DFT results

HgCd₂Te₃ (Cc) by r²SCAN+rVV10 → mean phonon frequency (Hg) 59 cm-1, mean phonon frequency (Cd) 94 cm-1, mean phonon frequency (Te) 108 cm-1
beta-iron(II) molybdate by r²SCAN+U → formation energy -1.84 eV per atom [expt.: formation enthalpy -1060 kJ/mol (298 K, Kubaschewski's thermochemical tables)]
cadmium chloride (R3̄m) by r²SCAN+rVV10 → mean on site force constant (Cd) 92 N/m, mean on site force constant (Cl) 69 N/m
BaB₂S₄ (R3̄c) by r²SCAN+rVV10 → vibrational free energy (50 K) 63 meV/atom, vibrational free energy (100 K) 58 meV/atom, vibrational free energy (200 K) 42 meV/atom, vibrational free energy (298 K) 17 meV/atom, vibrational free energy (600 K) -94 meV/atom, vibrational free energy (1000 K) -297 meV/atom
Ba₂SiTe₄ (P2₁/m) by r²SCAN with spin–orbit coupling → undoped carriers of each sign (600 K) 2.6e+14 per cm³, undoped carriers of each sign (900 K) 3.7e+16 per cm³
K6MgO4 (P63mc), electrons by r²SCAN with spin–orbit coupling → highest power factor over relaxation time (300 K) 3.0 ×10¹⁰ W/(m K² s), highest power factor over relaxation time (600 K) 7.7 ×10¹⁰ W/(m K² s), highest power factor over relaxation time (900 K) 12 ×10¹⁰ W/(m K² s)
ordered Mg₂.₅Zn₀.₅N₂ (Pmmn), at 300 kelvin by r²SCAN → lattice thermal conductivity 6.8 W/(m K), isotopically pure lattice thermal conductivity 6.9 W/(m K), lattice thermal conductivity in 100 nm grains 4.5 W/(m K), lattice thermal diffusivity 2.6 mm²/s, isochoric heat capacity 2.60 MJ/(m³ K), heat capacity weighted anharmonic linewidth percent of frequency 2.4
Sr₂Mn₂OSe₂F₂ (I4/mmm) by r²SCAN and HSE06 → static dielectric constant 19.0
Sc₃AlO₆ (Cmc2₁) by r²SCAN → powder d 1.07 pm/V, largest d with pump and harmonic polarised alike 2.19 pm/V, Miller ratio 0.033 pm/V
BaSrSeS (R3m) by r²SCAN (remark: signs depend on the cell's orientation) → second-harmonic coefficient (d33) 0.99 pm/V, second-harmonic coefficient (d22) 0.40 pm/V, second-harmonic coefficient (d31) -0.21 pm/V
YScF₆ (Fm3̄m), free carriers (electrons) by r²SCAN with spin–orbit coupling → highest power factor over relaxation time (300 K) 34 ×10¹⁰ W/(m K² s), highest power factor over relaxation time (600 K) 50 ×10¹⁰ W/(m K² s), highest power factor over relaxation time (900 K) 48 ×10¹⁰ W/(m K² s)
LiMgVO₄ (Cmcm) by r²SCAN → energy above hull 0.0 meV/atom, cohesive energy 5.50 eV/atom, density 3.24 g/cm³
SrTaAsO₆ (P312), at 600 kelvin by r²SCAN → lattice thermal conductivity 2.6 W/(m K), isotopically pure lattice thermal conductivity 2.6 W/(m K), lattice thermal conductivity in 100 nm grains 2.2 W/(m K), lattice thermal diffusivity 0.94 mm²/s, isochoric heat capacity 2.81 MJ/(m³ K), heat capacity weighted anharmonic linewidth percent of frequency 4.3
BiMg₂FeO₆ (R3) by r²SCAN+U → mean phonon frequency (Bi) 158 cm-1, mean phonon frequency (Mg) 328 cm-1, mean phonon frequency (Fe) 238 cm-1, mean phonon frequency (O) 428 cm-1
NiRhTaO₆ (P4₂nm), at 600 kelvin by r²SCAN+U → median free path (heat carriers) 29 nm, median speed (heat carriers) 3.3 km/s, median lifetime (heat carriers) 7.0 ps
LuTiO₃ perovskite by r²SCAN+U → mean on site force constant (Lu) 215 N/m, mean on site force constant (Ti) 306 N/m, mean on site force constant (O) 180 N/m
Ba₂Ru₇O₁₈ (P1̄) by r²SCAN (remark: may be too low, without LO-TO splitting) → highest phonon frequency 758 cm-1
MgAl₂Te₃Se (P1) by r²SCAN+rVV10 and r²SCAN (remark: signs depend on the cell's orientation) → piezoelectric stress coefficient (e11) 0.00 C/m², piezoelectric stress coefficient (e12) -0.01 C/m², piezoelectric stress coefficient (e13) -0.01 C/m², piezoelectric stress coefficient (e14) -0.11 C/m², piezoelectric stress coefficient (e15) 0.01 C/m², piezoelectric stress coefficient (e16) 0.00 C/m²
tungsten sulfoselenide (P3̄m1), at 300 kelvin by r²SCAN+rVV10 → median speed (heat carriers along the worst direction) 1.3 km/s, median lifetime (heat carriers along the worst direction) 180 ps
Rb₃Ag₃P₂ (R3̄m) by r²SCAN+rVV10 → rms displacement along one axis at 298 K (Rb) 0.165 Å, rms displacement along one axis at 298 K (Ag) 0.136 Å, rms displacement along one axis at 298 K (P) 0.132 Å
Cu₂InBSe₄ (I4̄) by r²SCAN → static dielectric constant 11.8
Ba₃Bi₂TeO₉ (P3̄c1) by r²SCAN with spin–orbit coupling → undoped conductivity over relaxation time (a, 900 K) 0.00017 ×10¹⁸ per Ω m s, undoped conductivity over relaxation time (c, 900 K) 0.00012 ×10¹⁸ per Ω m s
Rb2CuVS4 (Fddd) by r²SCAN+rVV10 → rms displacement along one axis at 298 K (Rb) 0.150 Å, rms displacement along one axis at 298 K (Cu) 0.132 Å, rms displacement along one axis at 298 K (V) 0.107 Å, rms displacement along one axis at 298 K (S) 0.132 Å
Zn₃FeInO₆ (R3m) by r²SCAN+U and HSE06 → largest shear thickness coupling k2 0.8 %, largest clamped film e31f 0.27 C/m², largest harvesting figure 0.71 GPa
ScGaO₃ (P6₃cm), p-type conduction by HSE06 with spin–orbit coupling → highest power factor over relaxation time (300 K) 36 ×10¹⁰ W/(m K² s), highest power factor over relaxation time (600 K) 52 ×10¹⁰ W/(m K² s), highest power factor over relaxation time (900 K) 53 ×10¹⁰ W/(m K² s)
SrZnPdF₆ (P312) by r²SCAN → isochoric specific heat at 298 K 0.532 J/(g K)
Ni₂FeAsO₆ (R3) by r²SCAN+U → rms displacement along one axis at 298 K (Ni) 0.061 Å, rms displacement along one axis at 298 K (Fe) 0.063 Å, rms displacement along one axis at 298 K (As) 0.052 Å, rms displacement along one axis at 298 K (O) 0.067 Å
Rb₂Au₃Tl (Pmma) by HSE06 with spin–orbit coupling → undoped Seebeck coefficient (300 K) -4 μV/K, undoped Seebeck coefficient (600 K) -7 μV/K, undoped Seebeck coefficient (900 K) -14 μV/K
nickel niobate (Pbcn) by PBEsol+U → strongest infrared line 665 cm-1, strongest infrared line's intensity 1580 km/mol, total infrared intensity 11989 km/mol, highest polar longitudinal frequency 868 cm-1
RbMgAuSe2 (Cmme) by r²SCAN+rVV10 → vibrational free energy (50 K) 22 meV/atom, vibrational free energy (100 K) 13 meV/atom, vibrational free energy (200 K) -17 meV/atom, vibrational free energy (298 K) -58 meV/atom, vibrational free energy (600 K) -228 meV/atom, vibrational free energy (1000 K) -513 meV/atom
indium titanate (Pnma) by r²SCAN → electronic permittivity 4.98, ionic permittivity 17.9, refractive index 2.23, birefringence 0.127, reflectance below the gap 0.145, electronic polarisability 13.0 Å³ per formula unit
corundum-type Mg₄Ta₂O₉, at 300 kelvin by r²SCAN → median free path (heat carriers) 71 nm, median speed (heat carriers) 3.6 km/s, median lifetime (heat carriers) 17 ps